{"formula": "SrIn2P2", "sg": "P63/mmc", "xc": "HSEsol", "calculated least direct gap [eV]": 1.05, "density [g/cm³]": 4.94, "energy above competing phases [meV/atom]": -66}
{"formula": "FeRh3", "sg": "Pm-3m", "xc": "r2SCAN", "volume [Å³ per atom]": 13.5}
{"formula": "ScMgNi", "sg": "Cmcm", "xc": "r2SCAN", "energy of formation [eV per atom]": -0.31}
{"formula": "NaBiO2", "sg": "Cc", "xc": "r2SCAN+rVV10", "volume [Å³ per atom]": 15.2, "experiment": "NaBiO2 (C2/c): volume 15.60 Å³/atom (diffraction)"}
{"formula": "CrSbS3", "sg": "Pnma", "xc": "HSE06", "calculated band gap [eV]": 1.71, "experiment": "band gap 0.9 eV (resistivity against temperature)"}
{"formula": "KBF4", "sg": "F-43m", "xc": "PBE", "density [g/cm³]": 1.07, "energy above competing phases [meV/atom]": 54, "cohesive energy [eV/atom]": 4.93, "experiment": "KBF4 (orthorhombic, Pnma): density 2.505 g/cm³"}
{"formula": "MnAlSi", "sg": "Fdd2", "xc": "r2SCAN", "volume [Å³ per atom]": 12.4}
{"formula": "CsCrBr2Cl", "sg": "Cc", "xc": "r2SCAN+rVV10", "largest atomic moment [μB]": 3.47, "magnetisation [T]": 0.00, "lead of parallel spins over the best other order [meV per magnetic atom]": -13}